First-principles data

Calculations on the (010) face of orthorhombic MgAlNOF$_6$ (space group Ima2) with r2SCAN+rVV10 yield a specific surface energy of 0.95 J/m². With r2SCAN with independent particles and HSE06's gap, where absorption reaches 1 per μm, we obtain for foordite tin niobate (remark: by direct transitions alone, 0.13 eV above the indirect gap) an optical absorption edge taken at α = 1 μm⁻¹ of 2.62 eV. With r²SCAN, we obtain for BaAgCrTeO6 (space group R3) a magnetic moment of 0.30 μB/atom. With HSE06, we obtain for tetragonal strontium diiodide (space group P4$_2$/mnm) a magnetic moment of 0.00 μB/atom. Calculations on the (010) surface of Cs2OTe2 (space group Cc) with r2SCAN+rVV10 yield an ionization potential of 4.08 eV. Calculations on Hf4Ta2C5 (space group R-3m) with r2SCAN+D4 yield a modulus of elasticity in shear of 190 GPa and an elastic modulus of 457 GPa. Calculations on monoclinic silicon sesquitelluride (space group C2) (temperature: 300) with Boltzmann equation in r2SCAN+rVV10 (remark: relaxed again to a volume 8% smaller than its try's) yield a Tr(κ$_L$)/3 at 300 K from DFT (r2SCAN) and the Boltzmann transport equation of 0.89 W m⁻¹ K⁻¹, a minimum principal component of κ$_{ph}$(300 K) from the BTE at the r²SCAN level of 0.55 W m⁻¹ K⁻¹, a lattice thermal conductivity anisotropy ratio κ$_{max}$/κ$_{min}$ at 300 K (BTE, r2SCAN) of 2.03, an average phonon linewidth-to-frequency ratio at 300 K from the Boltzmann transport equation with r2SCAN of 1.56 % and a wave-like tunneling fraction of the lattice thermal conductivity at 300 K from the Boltzmann transport equation with r2SCAN of 5.90 %. Calculations on Ba2InTaO6 (space group Fm-3m) with r²SCAN yield a bulk modulus of 160 GPa. Calculations on β-gallium sesquiselenide with HSE06 yield an average volume per atom of 25.5 Å3/atom. In the lab, it shows a volume of 24.56 Å³/atom (diffraction). With r2SCAN+U, we obtain for CuBO2 (space group I-42d) (temperature: 300, grain: 20) a κ$_{ph}$ ∥ c (300 K, BTE, r2SCAN with Hubbard U) of 8.92 W m⁻¹ K⁻¹. With r²SCAN, we obtain for tetragonal Ca$_4$MnGe (space group P4/nmm) a middle principal plasma frequency normalised by the highest of 1, a flat-surface solar absorptance of 48 %, a visible light transmittance of a film 10 nm thick of 46 %, a plasmonic quality factor −ε$_1$/ε$_2$ at 555 nm of 0.13, an optical reflectance for 555 nm light of 44 % and a 555 nm reflectivity contrast between light polarizations of 3 points. With r²SCAN, we obtain for Be3CoS4 (space group P-43m) a magnetic moment of 0.00 μB/atom. With r2SCAN+rVV10, we obtain for gamma′-gallium monoselenide an average volume per atom of 24.6 Å3/atom. As measured, GaSe (P63/mmc) has a volume of 24.13 Å³/atom (diffraction). With r2SCAN+D4, we obtain for rhombohedral AuSbTe$_3$ (space group R3m) a crystal density of 8.35 g/cm3, a formation energy with respect to competing phases of 66 meV/atom and a density of states at the Fermi level of 0.60 per eV per atom. With r2SCAN+U, we obtain for rhombohedral BaBi$_2$Co$_2$O$_8$ (space group R$\bar{3}$) a bulk modulus of 51 GPa. Calculations on orthorhombic W$_9$N (space group Amm2) with r²SCAN yield a crystal density of 18.73 g/cm3, a formation energy with respect to competing phases of 67 meV/atom, a cohesive energy E$_c$ of 7.68 eV per atom and a density of states at the Fermi level of 0.46 per eV per atom. With r²SCAN, we obtain for orthorhombic Zr$_5$Pt$_2$Pb (space group Cmcm) a formation energy of -0.66 eV per atom. With HSE06, we obtain for monoclinic mercury(I) tungstate (space group P2$_1$/c) a theoretical energy gap of 3.35 eV. With r²SCAN, we obtain for orthorhombic ScSbO$_4$ (space group Cmmm) (temperature: 300) a largest eigenvalue of κ$_{lat}$ (r2SCAN, phonon BTE, T = 300 K) of 52.64 W m⁻¹ K⁻¹, a directionally averaged lattice thermal conductivity κ$_l$ at 300 K for a monoisotopic composition (Peierls–Boltzmann equation, r2SCAN) of 34.48 W m⁻¹ K⁻¹, a four-phonon scattering fraction for heat-carrying modes at 300 K from the Boltzmann transport equation with r2SCAN of 3.7 %, a Λ at κ$_{cum}$/κ$_L$ = 0.5 (r2SCAN phonon BTE, 300 K) of 62.8 nm, a κ$_{lat}$ along the a axis at 300 K from the phonon Boltzmann equation in r2SCAN of 19.92 W m⁻¹ K⁻¹ and a component of the lattice thermal conductivity tensor along b at 300 K (DFT-r2SCAN, BTE) of 30.28 W m⁻¹ K⁻¹. With r²SCAN, we obtain for the (110) face of tetragonal La$_3$Ni$_2$B$_2$N$_3$ (space group I4/mmm) (spin polarisation off) a work function φ of 2.51 eV. Calculations on HfNbONS2 (space group P21) with r²SCAN yield a formation energy of -1.91 eV per atom. With r2SCAN+rVV10, we obtain for the (123) face of tetragonal Ta$_4$WAs$_5$ (space group I4$_1$) a specific surface energy of 1.91 J/m². Calculations on monoclinic Ba$_{12}$Hf$_6$Zr$_5$TiO$_{36}$ (space group C2/m) with HSE06 yield a theoretical band gap with SOC of 4.38 eV. With r2SCAN+rVV10, we obtain for Bi2Ta3Te5 (space group I-43m) a magnetic moment of 0.00 μB/atom.